Hartree-Fock predicts that InHF₂ (P6₃/mmc, No. 194) has a bulk elastic modulus of 14 GPa.

PBEsol predicts that ScLuNa₂Te₄ (P2/m, No. 10) has a bulk elastic modulus of 34 GPa.

r²SCAN predicts that MgIn2HfO6 (R-3) (on the lattice of MgLa2HfO6) has a bulk elastic modulus of 98 GPa.

r²SCAN gives Pt2PdTeSe5 (Cm) (remark: doubtful: it relaxed to a cell whose proportions differ from the given one's by over 8%) a bulk elastic modulus of 39 GPa.

When Cu (Fm-3m) is measured, the bulk modulus is 140 GPa (cold-drawn). AM05 gives fcc copper a bulk elastic modulus of 176 GPa.

LDA gives SnIrTiLi (F4̄3m, No. 216) a bulk elastic modulus of 168 GPa.

PET-MAD-S 1.6 (machine-learned potential) gives PbAlAg₂La (I4₁/amd, No. 141) a bulk elastic modulus of 74 GPa.

PET-OMAD-S+D3(BJ) (machine-learned potential) predicts that BiKSSe (Cm, No. 8) has a bulk elastic modulus of 42 GPa.

MACE-MPA-0 (machine-learned potential) gives SrOs2O6 (P63/mcm) a bulk elastic modulus of 84 GPa.

MACE-MPA-0 (machine-learned potential) predicts that LaIrCoSi2 (I-4m2) has a bulk elastic modulus of 128 GPa.

SevenNet-l3i5 (machine-learned potential) predicts that SnCoTe (P2₁/c, No. 14) has a bulk elastic modulus of 83 GPa.

r²SCAN predicts that CuPt₂Co (P4/mmm, No. 123) has a bulk elastic modulus of 221 GPa.

SevenNet-l3i5 (machine-learned potential) gives Fe2CuCo2NiGa2 (P-4m2) a bulk elastic modulus of 173 GPa.

Measurements on HfGeO4 (I41/a) find a bulk modulus of 242 GPa (high-pressure angle-dispersive powder X-ray diffraction). SevenNet-0 (machine-learned potential) predicts that HfGeO₄ (hafnium germanate) (Cmmm, No. 65) has a bulk elastic modulus of 206 GPa.

PBEsol predicts that BaNbB4 (P6/mmm) (on the lattice of CaNbB4) has a bulk elastic modulus of 275 GPa.

PET-OMAD-S (machine-learned potential) gives WTi₃N₆ (Cmc2₁, No. 36) a bulk elastic modulus of 160 GPa.

PBEsol predicts that Sn₂Ge₃C (P3m1, No. 156) has a bulk elastic modulus of 69 GPa.

MACE-MPA-0 (machine-learned potential) predicts that Ba3SnO5 (P-43m) (remark: doubtful: the cell is unstable against strain in DFT) has a bulk elastic modulus of 66 GPa.

PET-OMat-S (machine-learned potential) predicts that Pd₂SnSeS₂ (C2/m, No. 12) has a bulk elastic modulus of 36 GPa.

MACE-MPA-0 (machine-learned potential) gives Co₇Ir₅ (P3m1, No. 156) (remark: not the ground state) a bulk elastic modulus of 275 GPa.

PET-OMat-S (machine-learned potential) gives Al₄PtSc₂Ge₂ (I4/mmm, No. 139) a bulk elastic modulus of 92 GPa.

rVV10 gives C3HClO3 (P21/c) a bulk elastic modulus of 11 GPa.

PBEsol gives Nb₃CAs (Cmcm, No. 63) a bulk elastic modulus of 215 GPa.

PBEsol predicts that La4SbP2S (P2/m) has a bulk elastic modulus of 74 GPa.